DFT results

formula & symmetry & method & result & experiment \\
\hline
pyromorphite (lead chlorophosphate) & - & revPBE+D3 & ΔE$_f$ -1.85 eV/atom & - \\
LiBa4Ta3O12 & P63mc & revPBE & lattice parameter along the a axis 5.883 Å; lattice parameter c 19.455 Å & a = 5.802, c = 19.085 Å (8H perovskite) \\
chalcopyrite silver thiogallate & - & DFT-LDA & ion-clamped dielectric constant 7.81 & electronic permittivity 5.7 (chalcopyrite) \\
HfRh & Pm$\bar{3}$m & revPBE+D3 & ΔE$_f$ -0.81 eV/atom & formation enthalpy -191.6 kJ/mol (experimental value quoted from Topor and Kleppa) \\
Cu2MnAl Heusler alloy & Fm-3m & rVV10 & volume per atom 13.1 A^3/atom & volume 13.17 Å³/atom (diffraction) \\
Be2SiO4 & R-3 & HSEsol & volume per atom 8.7 A^3/atom & volume 8.82 Å³/atom (diffraction) \\
NiSO4·H2O & C2/c & BEEF-vdW & lattice parameter along the a axis 6.889 Å; b-axis length 7.788 Å; lattice parameter c 7.550 Å; lattice parameter β 116.29 deg & a = 6.829, b = 7.605, c = 7.463 Å (monoclinic kieserite type (alpha), single crystal, 293 K, C2/c setting, single-crystal XRD, on the paper's own axes) \\
rock salt magnesium oxide & - & PBE0 & lattice parameter along the a axis 4.202 Å & a = 4.216 Å (rocksalt, bulk crystal) \\
post-perovskite calcium iridate & - & DFT (PBEsol) & ΔE$_f$ -1.77 eV/atom & - \\
skutterudite CoAs3 & Im-3 & r2SCAN+rVV10 & lattice parameter along the a axis 8.175 Å & a = 8.204 Å \\
zircon-type thulium phosphate & - & r2SCAN+D3 & frequency of the highest optical mode at Γ with LO–TO splitting 1201 cm^-1 & - \\
LiCu$_3$TiS$_4$ & P$\bar{4}$3m & HSE06 hybrid DFT & calculated energy gap 2.60 eV & band gap 2.23 eV (powder, diffuse reflectance) \\